DFT results

[PBE+U] Co2Zn2In2O7 (P63/mmc): E_f = -1.6 eV per atom
[GGA-PBEsol] Mn2CoNi (Pmmm): V/N = 11 A^3/atom
[HSE06@PBE] ordered HfGe0.5Si0.5O4 (I-4), under biaxial strain of +0.8% in the (001) plane: calculated minimum vertical band gap = 6.579 eV
[r²SCAN] B2 TaRu (Pm-3m): density of electronic states g(E) within roughly 0.2 eV on either side of the Fermi level = 1.461 states/eV per atom, average Fermi velocity = 3.384 10⁵ m/s, energy difference ΔE with respect to the P4/mmm phase = 38.01 meV/atom
[GFN1-xTB (tight binding)] ordered W0.25Mo0.75S2 (Pmm2), under biaxial strain of +0.75% in the (010) plane (remark: doubtful: it relaxed to a cell whose proportions differ from the given one's by over 8%): electron band mass = 0.81 m_e
[GGA-PBE] wurtzite BN, under biaxial strain of +0.75% in the (0001) plane: softest optical mode frequency at q = 0 (negative if unstable) = 471.1 1/cm
[GW (G0W0@PBE)] K2HgO2 (I4/mmm): calculated minimum vertical band gap = 4.235 eV
[GGA-PBEsol] PbTaCSn (P3m1): V/N = 21 A^3/atom
[GGA-PBE] In2AlN3 (P-3m1), at 8 GPa: electron band mass = 0.15 m_e
[GGA-PBE] Li2VGaO4 (P2/m): net magnetic moment μ = 0.2 μB/atom
[revPBE+D3(BJ)] ordered Sn0.5Ge0.5O2 (Pmn21): calculated minimum vertical band gap = 1.005 eV
[DFT-LDA] PbGe2C (P3m1): V/N = 19 A^3/atom
[GGA-PBE] Bi2MnFeO6 (P4/mmm), at 4 GPa: density of electronic states g(E) within roughly 0.2 eV on either side of the Fermi level = 0.363 states/eV per atom, spin polarisation of the electronic states near the Fermi level = -42.76 %, maximum local spin moment = 3.195 μB
[HSE06@PBE] 2H-MoTe2 (P63/mmc), under biaxial strain of +0.75% in the (0001) plane: calculated band gap = 1.1 eV [expt.: unstrained MoTe2 (2H, P63/mmc): band gap 0.88 eV (300 K, infrared measurement at ambient conditions)]
[MACE-MPA-0 (machine-learned potential)] Si3N2P2 (Pm): E_f = -0.3 eV per atom
[r²SCAN] orthorhombic perovskite BaPbO3, uniaxial strain ε = +1% along [100]: ΔE vs. the undeformed cell = 0.681 meV/atom, uniaxial tensile stress (negative in compression) = 1.631 GPa
[HSE06@PBE] Pb2AsTaO6 (Amm2), [001] axis strained by +2%, remaining dimensions unchanged: calculated minimum vertical band gap = 2.533 eV
[DFT-LDA] ordered In0.75Ga0.25Se (P3m1): softest optical mode frequency at q = 0 (negative if unstable) = 14.91 1/cm
[GGA-PBEsol] PbTi2SnO6 (P4/mmm): calculated band gap = 1.0 eV
[GGA-PBE] GaAlBN3 (P3m1), at 3 gigapascals: hole conductivity effective mass (directional harmonic mean) = 0.676 m_e
[GLLB-SC] Zn2SSe (P-4m2): calculated band gap = 2.6 eV
[GGA-PBEsol] LiAgGa2S4 (I-42m), -1.2% biaxial strain in the (001) plane: ΔE vs. the undeformed cell = 1.654 meV/atom, avg. in-plane stress (+ = tension) = -1.056 GPa
[GGA-PBE] MnFe2Pd3 (P4/mmm): unit-cell parameter a = 2.775 Å, unit-cell parameter c = 11.11 Å, crystal density = 9.435 g/cm³, mean nearest-neighbor separation = 2.689 Å, shortest Mn–neighbor distance in the first coordination shell = 2.724 Å, longest Mn–neighbour distance in the first coordination sphere = 2.775 Å
[EAM (force field)] TiW4 (Fmmm), under biaxial strain of -0.8% in the (001) plane: ΔE vs. the undeformed cell = 3.245 meV/atom, avg. in-plane stress (+ = tension) = -4.075 GPa
[SCAN] Co7GeSi (P3m1), at 9 gigapascals: net magnetic moment μ = 1.1 μB/atom
[PBE+D3(BJ)] ordered MoSeTe0.25S0.75 (Cm), uniaxial strain ε = +2% along [100]: V/N = 20 A^3/atom
[WC] MnFe2Pt (P-6m2) (remark: doubtful): E_f = 0.0 eV per atom
[HSE06@PBE] YLuSi2O7 (C2): calculated minimum vertical band gap = 6.523 eV
[RPBE] ordered Hf0.5Zr0.5Se2 (P-4m2): V/N = 25 A^3/atom
[r²SCAN] CsCl-type LiAg: elastic constant C44 = 32.33 GPa, Poisson's ratio from the Hill-averaged bulk and shear moduli = 0.376
[PBE+D3(BJ)] W3MoSSe7 (P3m1): E_f = -0.6 eV per atom
[MACE-MPA-0 (machine-learned potential)] InScO3 (R3c): bulk modulus B_0 = 162 GPa